Q: What does r²SCANh give for Bi3TaO7 (Cmcm) (remark: without LO-TO splitting)?
A: The top zone-centre optical mode is 880 1/cm.

Q: What does r2SCAN give for epsilon-VO₅P (Cc) (remark: without LO-TO splitting)?
A: The top zone-centre optical mode is 1160 1/cm.

Q: What does r²SCAN+rVV10 give for InSb₂Se₂S₂Cl (C2/m) (remark: without LO-TO splitting)?
A: The top zone-centre optical mode is 278 1/cm.

Q: What does r²SCAN+rVV10 give for InSb2S4Cl (C2/m) (remark: without LO-TO splitting)?
A: The top zone-centre optical mode is 343 1/cm.

Task: estimate the r²SCAN0 result for HgSiO₃ (P6₃/m) (remark: without LO-TO splitting).
Answer: top zone-centre optical mode 1102 1/cm

Task: estimate the r2SCAN result for Ti₂DyLaO₅S₂ (I4mm) (remark: without LO-TO splitting).
Answer: top zone-centre optical mode 886 1/cm

Q: What does r²SCAN+U give for NbTi₂FeO₈ (C2/m) (remark: without LO-TO splitting)?
A: The top zone-centre optical mode is 830 1/cm.

Q: What does HSEsol give for V₃Ti₂O₁₀ (Pmn2₁) (remark: without LO-TO splitting)?
A: The top zone-centre optical mode is 862 1/cm.

Task: estimate the r2SCAN result for IrSc₂Ba₃O₉ (Immm) (remark: without LO-TO splitting).
Answer: top zone-centre optical mode 763 1/cm

Task: estimate the r2SCAN result for MoGd₂O₆ (C2/c) (remark: without LO-TO splitting).
Answer: top zone-centre optical mode 867 1/cm

Task: estimate the r2SCAN result for Na₁₂Sr₂CaC₉N₁₈ (P-3m1) (remark: without LO-TO splitting).
Answer: top zone-centre optical mode 2136 1/cm

Task: estimate the r²SCAN+U result for W₃Ta₂OsGa₂Mg₂Sr₄Ba₆O₃₀ (Immm) (remark: without LO-TO splitting).
Answer: top zone-centre optical mode 836 1/cm

Task: estimate the r²SCANh result for chalcopyrite AgGaS2 (I-42d) (remark: without LO-TO splitting).
Answer: top zone-centre optical mode 366 1/cm
As measured, it has a highest zone-centre phonon of 368.3 cm⁻¹ (E(TO) mode).

Task: estimate the r²SCAN0 result for ZrHf₂O₆ (I4₁/amd) (remark: without LO-TO splitting).
Answer: top zone-centre optical mode 671 1/cm

Q: What does r2SCAN give for RbBa2SiO4F (I4/mcm) (remark: without LO-TO splitting)?
A: The top zone-centre optical mode is 890 1/cm.

Q: What does r2SCAN give for ScLaO₃ (R3c) (remark: without LO-TO splitting)?
A: The top zone-centre optical mode is 693 1/cm.